First-principles data

wolframite-type gallium orthotantalate [No. 13], -2.4% biaxial strain in the (001) plane by GGA-PBEsol -> mean atomic volume 10.3 A^3/atom
ordered Cd0.5Hg0.5InF5 [No. 2] by GGA-PBEsol -> mean atomic volume 16.0 A^3/atom
ordered In0.25Ga0.75Te0.5Se0.5 [No. 160] by HSE06+D3(BJ) -> mean atomic volume 27.1 A^3/atom
CaAgCuSi2 [I-4m2], at 6 GPa by AM05 -> mean atomic volume 16.2 A^3/atom
SnBrI [No. 12] by r2SCAN+rVV10 -> mean atomic volume 37.4 A^3/atom
ordered InP0.25As0.5Sb0.25 [No. 111] by GGA-PBEsol -> mean atomic volume 29.0 A^3/atom
Cu2TeBr6 [R-3] by vdW-DF2 -> mean atomic volume 31.8 A^3/atom
MoTi2 [No. 139] by LDA -> mean atomic volume 15.4 A^3/atom
ordered In0.25Ga0.5Al0.25As [No. 160] by GGA-PBEsol -> mean atomic volume 24.0 A^3/atom
ordered Hf0.5Zr0.5O2 [No. 88] by BLYP -> mean atomic volume 11.9 A^3/atom
Sn5Ge4C3 [No. 8] by PET-OMat-S (machine-learned potential) -> mean atomic volume 21.4 A^3/atom
TlLi3 [No. 225], +0.5% biaxial strain in the (111) plane by HSE -> mean atomic volume 18.6 A^3/atom [observed: unstrained TlLi3 (Fm-3m): volume 18.55 Å³/atom (diffraction)]
Ba3HfZrTiO9 [P3m1], +2% biaxial strain in the (0001) plane by vdW-DF2 -> mean atomic volume 15.4 A^3/atom
Pt5Mg [No. 65] by GGA-PBEsol -> mean atomic volume 15.0 A^3/atom
Al2Ga5As4Sb3 [No. 160], -1% biaxial strain in the (10-10) plane by HSE -> mean atomic volume 25.1 A^3/atom
AlPdMg5 [No. 123] by GGA-PBEsol -> mean atomic volume 20.2 A^3/atom
beta-gallium monosulfide, +0.75% uniaxial strain along [0001] by rev-vdW-DF2 -> mean atomic volume 21.8 A^3/atom [observed: unstrained GaS (P63/mmc): volume 21.57 Å³/atom (diffraction)]
ordered Mg0.5Cd0.25Zn0.25Se [No. 38] by MACE-MPA-0 (machine-learned potential) -> mean atomic volume 27.0 A^3/atom
Al2AgCuNi4 [No. 65] by r2SCAN-L -> mean atomic volume 12.2 A^3/atom
Ir5Cd [P4/mmm] by r²SCAN -> mean atomic volume 15.0 A^3/atom
NaCuC2 [P4/mmm], +2% biaxial strain in the (110) plane by vdW-DF-cx -> mean atomic volume 17.8 A^3/atom
W4VTa3 [No. 65] by r²SCAN -> mean atomic volume 16.2 A^3/atom
AuTi4SiC2 [No. 187] by HSE -> mean atomic volume 13.2 A^3/atom
PtKCsH2 [No. 160] by WC -> mean atomic volume 27.4 A^3/atom
BaPdCuGa [R3m], +1.5% biaxial strain in the (0001) plane by GGA-PBEsol -> mean atomic volume 23.1 A^3/atom
ordered SrZr0.5Ti0.5O3 [No. 12] by rMS-RPBEl -> mean atomic volume 13.3 A^3/atom
Ca2CoO3 [Immm] by GGA-PBEsol -> mean atomic volume 11.8 A^3/atom [observed: Ca2CoO3 (Cm): volume 19.71 Å³/atom (diffraction)]
Sr3P2 (tristrontium diphosphide) [No. 164] by GGA-PBEsol -> mean atomic volume 29.4 A^3/atom
PbCdSn2Sb4 [I-4], +1.6% biaxial strain in the (001) plane by r2SCAN+rVV10 -> mean atomic volume 37.4 A^3/atom
Co2PdSi2 [P4/mbm] by r2SCAN+rVV10 -> mean atomic volume 11.4 A^3/atom
Y2Co2RhSn [C2/m] by r²SCAN (remark: doubtful: it relaxed to a cell whose proportions differ from the given one's by over 8%) -> mean atomic volume 18.4 A^3/atom
WTi2Al [P42/mmc] by PET-OMAD-S (machine-learned potential) -> mean atomic volume 15.6 A^3/atom